{"compound": "NbMo2O6", "space_group": "P42/mnm", "method": "PBEsol", "volume [Å³ per atom]": 11.2}
{"compound": "Na2PdGeO4", "space_group": "No. 129", "system": "without spin polarization", "method": "r²SCAN", "volume [Å³ per atom]": 14.8}
{"compound": "SrLaNi2O4", "space_group": "No. 139", "method": "r²SCAN", "volume [Å³ per atom]": 12.9}
{"compound": "Y2Mn3IrSi4", "space_group": "No. 12", "method": "PBE", "volume [Å³ per atom]": 15.9}
{"compound": "Sr4N2Cl5", "space_group": "No. 71", "method": "r2SCAN+rVV10", "volume [Å³ per atom]": 24.3}
{"compound": "Cu2ZnGa2S5", "space_group": "No. 21", "method": "r²SCAN", "volume [Å³ per atom]": 18.8}
{"compound": "Y2Hf4O11", "space_group": "No. 8", "method": "PBE", "volume [Å³ per atom]": 12.3}
{"compound": "LiNiGe", "space_group": "No. 62", "method": "r²SCAN", "volume [Å³ per atom]": 14.1}
{"compound": "AlPO4", "space_group": "No. 173", "method": "r²SCAN", "volume [Å³ per atom]": 19.2, "measured": "AlPO4 (P3121): volume 12.89 Å³/atom (diffraction)"}
{"compound": "BeB2C2", "space_group": "No. 6", "method": "r²SCAN", "volume [Å³ per atom]": 7.9}
{"compound": "Tl2AgBSe4", "space_group": "No. 7", "method": "PBEsol", "volume [Å³ per atom]": 24.5}
{"compound": "EuRu2As2", "space_group": "No. 139", "method": "r²SCAN", "volume [Å³ per atom]": 18.8}
{"compound": "Nd3W2N6", "space_group": "I4/mmm", "method": "r²SCAN", "volume [Å³ per atom]": 14.0}
{"compound": "CoSbAs", "space_group": "Fdd2", "method": "PBE", "volume [Å³ per atom]": 17.9}
{"compound": "SrHgHf2O6", "space_group": "No. 155", "method": "r²SCAN", "volume [Å³ per atom]": 13.4}
{"compound": "Fe2O3", "space_group": "No. 152", "method": "r2SCAN+U", "volume [Å³ per atom]": 14.5, "measured": "Fe2O3 (R-3c): volume 10.09 Å³/atom (diffraction)"}